crystal  space group  case  method  mean atomic volume [Å^3/atom]  expt.
dhcp aluminium  -  -  r2SCAN  15.9  Al (Fm-3m): volume = 16.60 Å³/atom (diffraction)
Al4Sb3As  P-43m, #215  -  PBEsol  27.6  -
Nb2AsP  Imm2, #44  ε_[001] = +0.75%, uniaxial  PET-OMat-S (machine-learned potential)  17.1  -
In2PAs  Pmn21  -1% uniaxial strain along [100]  PBE  27.7  -
Sn3P4  P63/m, #176  -  PET-MAD-S 1.6 (machine-learned potential)  29.7  -
Ga8TeSe7  P3m1, #156  ε_[11-20] = +1.5%, uniaxial  PBE+D3(BJ)  25.4  -
RbWN2F  P4/mmm, #123  -  PET-MAD-S 1.6 (machine-learned potential)  13.6  -
CsPt2Se3  R-3m, #166  -  BLYP  31.1  -
indium mononitride  -  -  PBEsol  15.5  volume = 15.39 Å³/atom (diffraction)
MoVS4  P-6m2, #187  under biaxial strain of +0.5% in the (0001) plane  rev-vdW-DF2  17.6  -
indium monophosphide  -  -  PBE+D3(BJ)  25.8  volume = 25.41 Å³/atom (diffraction)
strontium manganese trioxide  C2221, #20  -  PBE+U  12.2  SrMnO3 (P63/mmc): volume = 11.64 Å³/atom (diffraction)
SiGe3O8  C2, #5  ε_[100] = +1%, uniaxial  PBEsol  14.8  -
Ba2ZrPbO6  P4/mmm, #123  -  vdW-DF-cx  15.4  -
Ce2RuAlO6  P4/mmm  at 10 GPa  PET-OMat-S (machine-learned potential)  11.0  -
NaLiTa2O6  R3, #146  ε_[11-20] = -4.5%, uniaxial  PET-OMAD-S (machine-learned potential)  11.0  -
Ba2HfZrO6  P4/mmm, #123  -  WC  14.6  -
PdZnAl4  I422  +2.4% biaxial strain in the (100) plane  PET-OMat-S (machine-learned potential)  16.6  -
CoZrH3  Cmcm, #63  AFM, alternating (001) planes  rev-vdW-DF2  7.8  -
W6CdSiSe6  P-6  -  PBE  20.1  -
ZnMn2Se4  Fd-3m, #227  under biaxial strain of +2.4% in the (001) plane  PBE  22.1  -
wurtzite tin monocarbide  P63mc, #186  wurtzite starting geometry  r²SCAN+rVV10  15.9  -
zinc(II) chloride  R-3m, #166  -  PET-OMAD-S+D3(BJ) (machine-learned potential)  19.9  ZnCl2 (P21/c): volume = 25.33 Å³/atom (diffraction)
CoCu2Al6  I4/mmm, #139  under 3 GPa  PET-MAD-S 1.6 (machine-learned potential)  15.2  -